Calculated properties

Compound & Symmetry & System & Functional & Remark & Result & measured \\
\hline
Ag$_2$InBS$_4$ & I$\bar{4}$ & +2% isotropic strain within the (001) plane & r2SCAN meta-GGA & - & static dielectric constant 10 & - \\
TaNbN & P4/nmm & - & r2SCAN meta-GGA & - & formation energy -0.8 eV per atom & - \\
copper fluoride (CuF$_2$) & Cmce & - & r2SCAN+rVV10 & - & net magnetic moment 0.3 μB per atom & - \\
intermetallic Rh$_3$Cu$_6$InSn$_2$ & C2/m & - & r2SCAN meta-GGA & - & volume 14 Å³ per atom & - \\
lithium oxide (LiO) & P$\bar{6}$m2 & +4.5% [0001]/[11$\bar{2}$0] shear strain & GLLB-SC & - & calculated band gap 4.1 eV & unstrained LiO (P63/mmc): optical gap = 3.0 eV (powder, 295 K, UV/Vis diffuse reflectance) \\
intermetallic CuAg$_2$Al & I4/mmm & - & HSE06 hybrid DFT & doubtful: it relaxed to a cell whose proportions differ from the given one's by over 8%; without LO-TO splitting & highest zone-center phonon frequency 239 cm⁻¹ & - \\
CsK3Au2As2 & Pm & - & r2SCAN meta-GGA & doubtful & static dielectric constant 12 & - \\
intermetallic LaPtAl$_3$ & I4mm & - & HSE06 hybrid DFT & without LO-TO splitting & highest zone-center phonon frequency 329 cm⁻¹ & - \\
titanium platinum silicide (Ti$_2$PtSi$_2$) & P4/mbm & - & PET-OMat-S (machine-learned potential) & - & lowest optical phonon at the zone centre (negative if imaginary) 67.96 cm⁻¹ & - \\
intermetallic FeIr$_4$ & R$\bar{3}$m & - & BLYP & - & density of states within about 0.2 eV of the Fermi level 1.014 states/eV per atom; spin polarisation near the Fermi level -7.56 %; largest spin moment on one atom 2.561 μB & - \\
rutile HfO$_2$ & - & +1% isotropic strain within the (001) plane & PET-OMat-S (machine-learned potential) & - & volume 13 Å³ per atom & unstrained HfO2 (P21/c): volume = 11.53 Å³/atom (diffraction) \\
intermetallic MgPt$_2$In & I4/mmm & - & MACE-MPA-0 (machine-learned potential) & - & formation energy -0.7 eV per atom & - \\
copper silicide (Cu$_5$Si) & P$\bar{6}$2m & -1% uniaxial deformation along [11$\bar{2}$0] & mBEEF & - & density of states within about 0.2 eV of the Fermi level 0.293 states/eV per atom; energy relative to the unstrained cell -0.206 meV/atom; uniaxial stress, positive in tension 0.205 GPa & - \\
PbMg$_4$Te$_3$Se$_2$ & C2/m & - & GGA-PBEsol & doubtful & mean electron effective mass 0.38 electron masses & - \\
ZrAs$_2$O$_6$F$_2$ & P$\bar{3}$m1 & at 4 GPa & evGW@r2SCAN & - & calculated smallest direct gap 7.450 eV & - \\
Cd4MgZnSe5Te & Cm & - & GGA-PBEsol & - & bulk modulus 50 GPa & - \\